orthorhombic scandium niobate (Cmmm), cell parameters taken from GaNbO4
functional: DFT-PBEsol
calculated min. direct gap: 2.275 eV
experiment: unstrained ScNbO4 (monoclinic wolframite-type, P2/c): band gap = 4.8 eV (powder, UV-vis diffuse reflectance)

tetragonal ordered Sc0.6Ga0.4N (I4/mmm)
functional: DFT-PBEsol
calculated min. direct gap: 0.322 eV

monoclinic ordered Mg0.25Cd0.25Zn0.5Te (Cm)
functional: PBE0@PBE
calculated min. direct gap: 2.591 eV

carbon dioxide-V
functional: B3LYP
calculated min. direct gap: 10.52 eV

luzonite-type In0.25Ga0.75As
functional: GW (G0W0 from PBE)
calculated min. direct gap: 0.867 eV
experiment: In0.25Ga0.75As (alloy, F-43m): band gap = 1.18 eV (film, strained on GaAs, optical measurement)

monoclinic As4 Ru1 (P2_1/c), under biaxial strain of +2% in the (100) plane, other dimensions fixed
functional: LAK
remark: doubtful: the k-points may have missed a band edge, or a crossing of bands
calculated min. direct gap: 0.753 eV

rosiaite-type calcium metaantimonate
functional: DFT-PBE
calculated min. direct gap: 3.008 eV

antiperovskite Ca3PbO (Pm-3m), at 1 GPa
functional: PBE0
calculated min. direct gap: 1.107 eV

cubic ordered Mg0.75Cd0.25O (Pm-3m), -0.5% (111) biaxial strain
functional: hybrid DFT (HSE06)
calculated min. direct gap: 4.534 eV

tetragonal ordered Hf0.25Zr0.75S2 (P-4m2), at 6 GPa
functional: DFT-PBE
calculated min. direct gap: 0.761 eV

cubic ordered AlAs0.5Sb0.5 (F-43m), -1% (001) biaxial strain
functional: HSE06@PBE
calculated min. direct gap: 1.139 eV

orthorhombic bismuth selenide (Pnma), -0.8% (010) biaxial strain
functional: HSE06@PBE
calculated min. direct gap: 1.323 eV
experiment: unstrained Bi2Se3 (tetradymite, R-3m): band gap = 0.27 eV (298 K)